Calculated properties

Crystal  Space group  System  Functional  Remark  Volume [Å³ per atom]  lab value
VTaGe  P4/nmm  -  MACE-MPA-0 (machine-learned potential)  -  15.2  -
GaCuRhMg  Pmmm  -  HISS  doubtful: it relaxed to a cell whose proportions differ from the given one's by over 8%  13.9  -
Pd4S (tetrapalladium sulfide)  P-421c  uniaxially strained by -1% along [110]  PBEsol  -  14.4  -
WHf3CN3  Amm2  -  r2SCAN+D3(BJ)-ATM  -  11.4  -
rock-salt hafnium nitride  Fm-3m  uniaxially strained by -2.4% along [111]  PBEsol+SOC  -  11.3  unstrained HfN (Fm-3m): volume 11.53 Å³/atom (diffraction)
MgTa2O6 (magnesium tantalate)  Amm2  -  r2SCAN  -  17.0  MgTa2O6 (P42/mnm): volume 11.38 Å³/atom (diffraction)
Sn3Mg  Pm-3m  -  LDA  -  24.1  -
Al6CuTi  P4/mmm  -  PET-OMAD-S (machine-learned potential)  -  15.1  -
Zn2CdSe3  Cc  -  PET-MAD-S 1.6 (machine-learned potential)  -  24.6  -
stannite Cu2CdGeSe4  I-42m  -  GAM  -  25.5  -
YTe (yttrium monotelluride)  P4/nmm  -  HSE06  -  28.8  YTe (Fm-3m): volume 28.57 Å³/atom (diffraction)
RbAlC2O6  R-3  -  LDA  -  11.6  -
ZnMgSeS  P1  (001) in-plane biaxial strain of -2.4%  PET-MAD-S 1.6 (machine-learned potential)  -  21.7  -
VFeBi  P63/mmc  -  r2SCAN  doubtful  16.5  -
AgIr3Ru2  P4/mmm  -  LDA  -  14.0  -
WAs2 (tungsten diarsenide)  C2/m  -  PET-OMat-S (machine-learned potential)  -  17.4  -